When Ru2NiAl3 (No. 164) (P = 2.5 GPa) is calculated with HSE, the density of states N(E) averaged over approximately E_F ± 0.2 eV is 0.179 states/eV per atom.
When TiTaB2 (No. 38) is calculated with GGA-PBEsol, the density of states N(E) averaged over approximately E_F ± 0.2 eV is 0.382 states/eV per atom, the average Fermi velocity is 4.628 10⁵ m/s, the Voigt–Reuss–Hill shear modulus is 210.7 GPa, the Young's modulus (Voigt–Reuss–Hill average) is 498.1 GPa, the Drude ħω_p (rms average over x, y and z) is 4.835 eV and the direction-averaged resistivity scaling figure of merit (ρ_0λ) is 11.01 10⁻¹⁶ Ω m².
We ran WC on Fe2GaV (No. 225) (-2.25% equibiaxial strain in (001)) and found that its density of states N(E) averaged over approximately E_F ± 0.2 eV is 0.205 states/eV per atom and its average Fermi velocity is 1.993 10⁵ m/s.
When omega-columbium (-1.5% uniaxial strain parallel to [1-100]) is calculated with WC, the density of states N(E) averaged over approximately E_F ± 0.2 eV is 0.934 states/eV per atom, the average Fermi velocity is 4.448 10⁵ m/s, the E(ε) − E(0) is 2.136 meV atom⁻¹ and the stress along the uniaxial loading direction (positive for tension) is -2.567 GPa.
We ran GGA-PBEsol on Re3Si4 (I4/mmm) (at 16 GPa) and found that its density of states N(E) averaged over approximately E_F ± 0.2 eV is 0.366 states/eV per atom.
When Sn3S3Se2Te (No. 156) is calculated with r2SCAN+rVV10, the density of states N(E) averaged over approximately E_F ± 0.2 eV is 0.135 states/eV per atom, the Voigt–Reuss–Hill shear modulus is 17.19 GPa, the Young's modulus (Voigt–Reuss–Hill average) is 43.85 GPa, the elastic tensor component C11 is 100.9 GPa, the elastic tensor component C12 is 37.48 GPa and the elastic tensor component C13 is 13.42 GPa.
When Mo3Rh2Cu3 (No. 115) is calculated with r2SCAN+SOC, the density of states N(E) averaged over approximately E_F ± 0.2 eV is 0.709 states/eV per atom.
We ran MS-B86bl on YSc3Zn4 (No. 123) and found that its density of states N(E) averaged over approximately E_F ± 0.2 eV is 0.875 states/eV per atom.
When PtAu2Zn (No. 99) is calculated with HSE, the density of states N(E) averaged over approximately E_F ± 0.2 eV is 0.245 states/eV per atom and the average Fermi velocity is 10.83 10⁵ m/s.
When LuMo5 (No. 123) (+1% strain along the [100] axis, no transverse cell relaxation) is calculated with HSE, the density of states N(E) averaged over approximately E_F ± 0.2 eV is 0.627 states/eV per atom, the E(ε) − E(0) is 1.956 meV atom⁻¹ and the stress along the uniaxial loading direction (positive for tension) is 3.732 GPa.
When La2Cr2O3Te2 (I4/mmm) is calculated with r2SCAN+SOC (remark: not the ground state), the density of states N(E) averaged over approximately E_F ± 0.2 eV is 0.292 states/eV per atom, the maximum spin magnetic moment on a single atom is 3.730 μB and the maximum magnitude of the site-projected orbital moment is 0.009 μB.
When HfNiAl5 (No. 123) is calculated with MS2, the density of states N(E) averaged over approximately E_F ± 0.2 eV is 0.339 states/eV per atom.
We ran r2SCAN+SOC on trimolybdenum phosphide (Mo3P) (No. 223) (remark: doubtful) and found that its density of states N(E) averaged over approximately E_F ± 0.2 eV is 0.511 states/eV per atom.
We ran GGA-PBEsol on SrMgAl4 (No. 191) (+1% uniaxial strain parallel to [11-20]) and found that its density of states N(E) averaged over approximately E_F ± 0.2 eV is 0.515 states/eV per atom.
When niobium(III) nitride (NbN) (No. 160) is calculated with GGA-PBEsol, the density of states N(E) averaged over approximately E_F ± 0.2 eV is 0.470 states/eV per atom, the average Fermi velocity is 3.315 10⁵ m/s, the Drude ħω_p (rms average over x, y and z) is 3.977 eV, the ω_p (basal plane) is 4.457 eV, the c-axis Drude plasma frequency is 2.776 eV and the direction-averaged resistivity scaling figure of merit (ρ_0λ) is 13.41 10⁻¹⁶ Ω m². In experiments on NbN (Fm-3m), the plasma energy is 7.17 eV (film, 295 K, Drude-Lorentz fit to published optical spectra) and the plasma energy is 8.89 eV (film, Drude-Lorentz fit to a published dielectric function).
When HfSe (No. 187) (cell parameters taken from TiSe) is calculated with GGA-PBEsol, the density of states N(E) averaged over approximately E_F ± 0.2 eV is 0.083 states/eV per atom.
When MnFe2 (No. 63) (+1.2% equibiaxial strain in (100)) is calculated with GGA-PBEsol, the density of states N(E) averaged over approximately E_F ± 0.2 eV is 1.202 states/eV per atom, the E(ε) − E(0) is 5.782 meV atom⁻¹ and the average in-plane stress (σ_xx + σ_yy)/2 (tensile > 0) is 7.517 GPa.
When GeSn4C (Cm) (at 3 GPa) is calculated with LDA, the density of states N(E) averaged over approximately E_F ± 0.2 eV is 0.135 states/eV per atom.
We ran GGA-PBEsol on Hf2InN (No. 160) and found that its density of states N(E) averaged over approximately E_F ± 0.2 eV is 0.362 states/eV per atom, its average Fermi velocity is 4.837 10⁵ m/s, its Voigt–Reuss–Hill shear modulus is 97.70 GPa, its Young's modulus (Voigt–Reuss–Hill average) is 242.2 GPa, its Drude ħω_p (rms average over x, y and z) is 3.896 eV and its ω_p (basal plane) is 4.253 eV.
When YNiP2 (No. 119) is calculated with r2SCAN+rVV10, the density of states N(E) averaged over approximately E_F ± 0.2 eV is 0.308 states/eV per atom and the average Fermi velocity is 6.259 10⁵ m/s.
We ran HSE on Hf4C2AsSe (No. 187) and found that its density of states N(E) averaged over approximately E_F ± 0.2 eV is 0.271 states/eV per atom.
When Ir2In2B (Immm) (at 1.5 GPa) is calculated with GGA-PBEsol, the density of states N(E) averaged over approximately E_F ± 0.2 eV is 0.320 states/eV per atom.
We ran r²SCAN on Zn3Al (No. 44) and found that its density of states N(E) averaged over approximately E_F ± 0.2 eV is 0.317 states/eV per atom and its average Fermi velocity is 10.94 10⁵ m/s.
When ZrMn2As2 (No. 139) is calculated with HSE, the density of states N(E) averaged over approximately E_F ± 0.2 eV is 0.451 states/eV per atom, the near-E_F spin polarization is -35.42 % and the maximum spin magnetic moment on a single atom is 3.927 μB.
When LaOsSi3 (No. 107) (-3% equibiaxial strain in (001)) is calculated with optB88-vdW, the density of states N(E) averaged over approximately E_F ± 0.2 eV is 0.363 states/eV per atom, the E(ε) − E(0) is 22.90 meV atom⁻¹ and the average in-plane stress (σ_xx + σ_yy)/2 (tensile > 0) is -6.833 GPa.
When Ga3AsBi2 (No. 119) (cell parameters taken from Ga3AsSb2) is calculated with GGA-PBEsol, the density of states N(E) averaged over approximately E_F ± 0.2 eV is 0.062 states/eV per atom.
When In3Al2N4As (No. 160) (-3% equibiaxial strain in (10-10)) is calculated with r²SCAN, the density of states N(E) averaged over approximately E_F ± 0.2 eV is 0.051 states/eV per atom, the E(ε) − E(0) is 20.11 meV atom⁻¹ and the average in-plane stress (σ_xx + σ_yy)/2 (tensile > 0) is -6.709 GPa.
When TaTi3C2 (No. 6) (cell parameters taken from HfTi3C2) is calculated with HSEsol, the density of states N(E) averaged over approximately E_F ± 0.2 eV is 0.544 states/eV per atom.
When Mo3Al (No. 71) is calculated with optB88-vdW, the density of states N(E) averaged over approximately E_F ± 0.2 eV is 0.788 states/eV per atom and the average Fermi velocity is 3.625 10⁵ m/s.
When Zr3AuZn2 (P4/mmm) is calculated with HSE, the density of states N(E) averaged over approximately E_F ± 0.2 eV is 0.489 states/eV per atom.
We ran r²SCAN on tungsten digermanide (WGe2) (No. 70) and found that its density of states N(E) averaged over approximately E_F ± 0.2 eV is 0.424 states/eV per atom, its Drude ħω_p (rms average over x, y and z) is 3.992 eV and its direction-averaged resistivity scaling figure of merit (ρ_0λ) is 16.21 10⁻¹⁶ Ω m².
We ran LDA on ZrWS3Te (No. 156) and found that its density of states N(E) averaged over approximately E_F ± 0.2 eV is 0.506 states/eV per atom.